DFT results

r2SCAN+D3(BJ) run on monoclinic ZrSe₃ in P2₁/m, #11 finished: average volume per atom = 24.0 Å^3/atom [measured: volume 23.74 Å³/atom (diffraction)]